Simulation summary

| compound | symmetry | case | method | remark | result | observed |
|---|---|---|---|---|---|---|
| CHf2N4Nb3 | Cm, no. 8 | - | optB88-vdW | doubtful: it includes the strain energy of another functional's geometry | formation energy -1.53 eV atom⁻¹ | - |
| IrO4Ti | Cmmm, no. 65 | +1.5% uniaxial strain along [001] | PBEsol | - | calculated band gap 0.00 eV | - |
| SnGeO2 | P4/nmm | +3% biaxial strain in the (001) plane | HSE06@PBE | - | calculated band gap 1.86 eV | - |
| GeIn2O7Si | Cm, no. 8 | +0.8% biaxial strain in the (001) plane | MACE-MPA-0 (machine-learned potential) | - | volume per atom 13.0 Å^3/atom | - |
| full-Heusler Co2FeIn | - | - | PBEsol | - | volume per atom 12.8 Å^3/atom | volume 11.67 Å³/atom (diffraction) |
| MoO3-II | P21/m, no. 11 | - | HSE06@PBE | - | calculated min. direct gap 4.280 eV | MoO3 (orthorhombic alpha-MoO3, Pnma): smallest direct gap 3.2 eV (nanostructure, diffuse reflectance spectroscopy) |
| MgO6Si2Zn | R3, no. 146 | +0.5% biaxial strain in the (10-10) plane | rigid-ion Morse (force field) | - | volume per atom 9.2 Å^3/atom | - |
| Bi2In3K3 | P-6m2, no. 187 | - | PBEsol | - | formation energy -0.08 eV atom⁻¹ | - |
| Br3Cl3Cs2PbSn | Pm, no. 6 | - | PBE | - | hole effective mass mh* harmonically averaged over directions 0.207 m0 | - |
| HfHg2Se4 | I-4, no. 82 | - | LDA | - | ρ 7.935 g/cm^3; average nearest-neighbor distance 2.543 Å; cell parameter a 5.718 Å; c-axis lattice parameter 11.46 Å; average nearest-neighbor distance at the 4-coordinate Hf site 2.505 Å | - |
| AgGaLa2Sb4 | P-4m2, no. 115 | - | PET-OMAD-S (machine-learned potential) | doubtful: it relaxed to a cell whose proportions differ from the given one's by over 8% | B0 59 GPa | - |
| RuSbS | P21/c | - | PBEsol | - | average nearest-neighbor distance at the 3-coordinate Ru site 2.332 Å | - |
| As2Cu4Sr | R-3m, no. 166 | -3% biaxial strain in the (0001) plane | r²SCAN | - | lattice strain perpendicular to the (0001) planes 2.192 % | - |
| Ni2Al | P-3m1 | +4.5% uniaxial strain along [11-20] | r²SCAN | - | cell parameter a 3.943 Å; c-axis lattice parameter 4.902 Å; ρ 7.042 g/cm^3; average nearest-neighbor distance 2.402 Å; shortest Ni nearest-neighbour distance 2.378 Å; d_max from Ni to its first coordination shell 3.032 Å | - |
| MnGa2O4 | Fd-3m | - | MS2 | - | calculated band gap 0.99 eV | - |
| Cu3Ni3Sb2 | Pmm2, no. 25 | - | PBE | - | calculated band gap 0.00 eV | - |
| MgZn3S3Se | P3m1 | - | PBEsol | - | lowest zone-center optical phonon frequency (negative if imaginary) 42.61 1/cm | - |
| α-AlNaO2 | - | - | PW91 | doubtful | hole effective mass mh* harmonically averaged over directions 2.244 m0 | - |
| AlB3N2P2 | P3m1, no. 156 | - | GFN1-xTB (tight binding) | - | G_Hill 97.96 GPa; VRH Young's modulus 247.3 GPa; c11 299.1 GPa; c12 132.7 GPa; c13 74.44 GPa; c33 399.6 GPa | - |
| Ni3Sn | Pmmn | - | BLYP | doubtful | average DOS within approximately ±0.2 eV of the Fermi level 0.746 states/eV per atom | - |
| FNb2 | Fmmm, no. 69 | - | PBE | - | average DOS within approximately ±0.2 eV of the Fermi level 0.566 states/eV per atom; mean magnitude of the group velocity on the Fermi surface 5.237 10⁵ m/s | - |
| MoP | P-6m2 | - | SevenNet-0 (machine-learned potential) | without LO-TO splitting | highest Γ-point phonon frequency 328 1/cm | highest zone-centre phonon 409 cm⁻¹ (single crystal, Raman at room temperature) |
| C11b Ge2Mo | - | -1% biaxial strain in the (001) plane | PET-OMat-S (machine-learned potential) | without LO-TO splitting | highest Γ-point phonon frequency 242 1/cm | - |
| BrNdO | Cmme, no. 67 | - | r²SCAN | doubtful | hole effective mass mh* harmonically averaged over directions 6.067 m0 | - |